{"compound": "ordered MoSe0.5Te1.5", "space_group": "P-6m2", "system": "+1% biaxial strain in the (0001) plane, other dimensions held", "method": "PBE0@PBE", "calculated smallest direct gap [eV]": 1.569}
{"compound": "vacancy-ordered double perovskite Cs2TeI6", "system": "+2% uniaxial strain along [111]", "method": "PBE0@PBE", "calculated smallest direct gap [eV]": 2.844}
{"compound": "GaAl3PAs3", "space_group": "Cm", "system": "+0.8% uniaxial strain along [010]", "method": "WC", "calculated smallest direct gap [eV]": 1.428}
{"compound": "Mg3Al2N4", "space_group": "C2/c", "system": "+2.4% uniaxial strain along [100]", "method": "DFT-PBEsol", "calculated smallest direct gap [eV]": 2.738}
{"compound": "Cu2S", "space_group": "Pn-3m", "system": "+3% biaxial strain in the (001) plane, other dimensions held", "method": "DFT (LDA)", "calculated smallest direct gap [eV]": 1.368, "measured": "Cu2S (monoclinic low chalcocite, P21/c): smallest direct gap = 1.28 eV (nanostructure, film, UV-visible reflectance)"}
{"compound": "Ga3InN4", "space_group": "P3m1", "method": "PBE0@PBE", "calculated smallest direct gap [eV]": 2.471, "measured": "Ga3InN4 (alloy, P63mc): band gap = 2.55 eV (film, 105 nm, 295 K, optical transmission)"}
{"compound": "SnSi11", "space_group": "P-4m2", "system": "+1% biaxial strain in the (001) plane", "method": "DFT-HSE06", "calculated smallest direct gap [eV]": 0.853}
{"compound": "LuScAl2O6", "space_group": "P21/c", "method": "PW91", "calculated smallest direct gap [eV]": 3.261}
{"compound": "HfSnO4", "space_group": "Cmmm", "system": "+2.4% uniaxial strain along [100]", "method": "HSE06@PBE", "calculated smallest direct gap [eV]": 4.011}
{"compound": "KYTi2O6", "space_group": "P4/mmm", "system": "at 1.5 GPa", "method": "AM05", "calculated smallest direct gap [eV]": 2.012}
{"compound": "Cu2GaAlO4", "space_group": "C2/m", "method": "DFT (LDA)", "calculated smallest direct gap [eV]": 1.595}
{"compound": "YAlBN3", "space_group": "P3m1", "method": "r2SCAN+rVV10", "calculated smallest direct gap [eV]": 1.165}
{"compound": "Li2PdP2O7", "space_group": "Imma", "method": "HSE06@PBE", "calculated smallest direct gap [eV]": 2.666}
{"compound": "beta-quartz SiO2", "system": "+2% uniaxial strain along [11-20]", "method": "PBE0@PBE", "calculated smallest direct gap [eV]": 8.340, "measured": "unstrained SiO2 (P42/mnm): optical gap = 8.75 eV (single crystal, 290 K, optical absorption threshold)"}
{"compound": "ordered K0.5Li0.5NbO3", "space_group": "R3", "method": "optB88-vdW", "calculated smallest direct gap [eV]": 2.787}
{"compound": "CdI2-type MgI2", "space_group": "P-3m1", "method": "GW (G₀W₀@PBE)", "calculated smallest direct gap [eV]": 5.446}
{"compound": "S", "space_group": "P3221", "method": "GW (G₀W₀@PBE)", "calculated smallest direct gap [eV]": 3.625}
{"compound": "rock-salt BaTe", "system": "-4.5% uniaxial strain along [111], other dimensions held", "method": "PBE+D3(BJ)", "calculated smallest direct gap [eV]": 1.710}
{"compound": "β-Li3VO4", "system": "+1.5% biaxial strain in the (001) plane", "method": "r2SCANh", "calculated smallest direct gap [eV]": 5.282, "measured": "unstrained Li3VO4 (Pmn21): optical gap = 3.87 eV (single crystal, UV-visible transmission edge)"}
{"compound": "ordered MgSn0.5Si0.5N2", "space_group": "I-4", "system": "+3% biaxial strain in the (001) plane", "method": "PBE0@PBE", "calculated smallest direct gap [eV]": 4.187}
{"compound": "ordered W0.5Mo0.5S1.5Te0.5", "space_group": "P3m1", "system": "-1.5% biaxial strain in the (0001) plane", "method": "DFT (LDA)", "calculated smallest direct gap [eV]": 1.089}
{"compound": "Li2TiWO6", "space_group": "R3", "system": "-2.4% uniaxial strain along [0001]", "method": "mBJ", "calculated smallest direct gap [eV]": 3.716}
{"compound": "GeSi2", "space_group": "I-4m2", "system": "+2% uniaxial strain along [001], other dimensions held", "method": "GLLB-SC", "calculated smallest direct gap [eV]": 1.104}
{"compound": "Sb2SSeTe", "system": "sheet, +3% biaxial strain in its plane", "method": "DFT-PBE", "calculated smallest direct gap [eV]": 1.048}
{"compound": "SrTiO3", "space_group": "P4mm", "method": "GW (G₀W₀@PBE)", "calculated smallest direct gap [eV]": 3.818, "measured": "SrTiO3 (cubic perovskite, Pm-3m): smallest direct gap = 3.77 eV (single crystal, 300 K, spectroscopic ellipsometry)"}
{"compound": "CrO3", "space_group": "Ama2", "method": "r2SCANh", "calculated smallest direct gap [eV]": 3.084, "measured": "optical gap = 2.0 eV (crystalline)"}
{"compound": "CdO", "space_group": "F-43m", "method": "PBE0", "calculated smallest direct gap [eV]": 1.635, "measured": "CdO (Fm-3m): smallest direct gap = 2.26 eV (polycrystal, optical, degenerate n-type, annealed at 900 C, Burstein-shifted, photocurrent spectroscopy)"}
{"compound": "stannite-type Ag2ZnSnS4", "system": "+1.5% biaxial strain in the (110) plane", "method": "TASK", "calculated smallest direct gap [eV]": 1.115}
{"compound": "MgCdZn2O4", "space_group": "Pm", "method": "HSE06@PBE", "calculated smallest direct gap [eV]": 2.318}
{"compound": "ordered Sn0.5Ge0.5N", "space_group": "Ima2", "system": "+1.5% biaxial strain in the (001) plane, other dimensions held", "method": "DFT-PBEsol", "calculated smallest direct gap [eV]": 1.462}
{"compound": "ScGaO3", "space_group": "R3c", "method": "DFT-r2SCAN", "calculated smallest direct gap [eV]": 4.726}
{"compound": "AlB2N2P", "space_group": "P-6m2", "method": "PBE0", "calculated smallest direct gap [eV]": 0.972}